DFT results

formula & space group & case & method & remark & result & observed \\
\hline
monoclinic CuO3Si & Cm, No. 8 & - & PBE+D3 & - & density of states within about 0.4 eV of the Fermi energy 0.412 states/eV per atom; electron spin polarization in an energy window around EF -43.70 %; largest atomic spin magnetic moment 0.505 μ_B & - \\
orthorhombic AlAs2Ga & Pmn2_1, No. 31 & (110) slab, 3.6 Å film & PBEsol & - & surface energy σ 0.96 J m-2 & - \\
MgO & Fm-3m & (001) surface, 12.8 Å film & PBE+D4 & - & electron affinity χ 1.46 eV & MgO (Fm-3m): electron affinity 1 eV \\
monoclinic Ge2LiN6NaSi2 & Cm, No. 8 & carbon on the nitrogen site (C_N) (next to 2 Ge), 16.7% C & r2SCAN+rVV10 & - & net μ_spin per cell 1 μ_B; largest atomic spin magnetic moment 0.394 μ_B & - \\
trigonal Cd6S3SeTe2 & P3m1, No. 156 & zinc on the cadmium site (Zn_Cd) (site 3 of 6), 1 in 18 & revPBE & - & computed energy separation between the highest filled and lowest empty states 0.074 eV & - \\
trigonal NbS2Se6W3 & P3m1, No. 156 & neutral selenium vacancy defect (Vac_Se) (site 5 of 6), 36-atom cell, from the pure elements & rev-vdW-DF2 & - & energy of formation 3.21 eV & - \\
cubic PbTe & Fm-3m, No. 225 & (110) slab, 13.5 Å film & HSE06 & - & computed Eg 1.14 eV & bulk PbTe (rock salt, Fm-3m): band gap 0.19 eV (4 K, earlier experiment) \\
monoclinic Al2Ga2InSb5 & C2, No. 5 & - & PBEsol & - & crystal density 5.080 g cm⁻³; average nearest-neighbor distance 2.670 Å; a-axis lattice constant 13.87 Å; b-axis length 6.216 Å; c-axis length 9.812 Å; β (conventional cell) 134.9 ° & - \\
orthorhombic MgO2Zn & Pmc2_1, No. 26 & (010) slab, 5.7 Å film & HSE06@PBE & - & VBM depth below vacuum 7.85 eV & - \\
rhombohedral S2Ta & R-3m, No. 166 & 2D slab, 3 layers & RPBE & - & density of states within about 0.2 eV of the Fermi energy 0.482 states/eV per atom & - \\
CaCu5-type Cu5La & - & neutral interstitial copper (Cu_i), 36-atom cell & r2SCAN & - & max. displacement of host atoms 0.921 Å & - \\
In3Al2GaP3As3 & Cm & (010) surface, 6.1 Å film & revPBE & doubtful: it includes the strain energy of another functional's geometry & surface energy σ 0.61 J m-2 & - \\
triclinic Pd3Re2Ru3 & P-1, No. 2 & - & r2SCAN & - & density of states within about 0.4 eV of the Fermi energy 1.024 states/eV per atom & - \\
B2 AlCo & Pm-3m, No. 221 & (110) slab, 6.0 Å film & PBE & - & surface energy σ 2.33 J m-2 & - \\
monoclinic BCsSe3 & P2_1/c, No. 14 & - & AM05 & - & volume 30.2 A^3/atom & volume 28.56 Å³/atom (diffraction) \\
orthorhombic CuHf2Ni & Amm2, No. 38 & (010) slab, 4.8 Å film & PBEsol & - & density of states within about 0.2 eV of the Fermi energy 0.946 states/eV per atom & - \\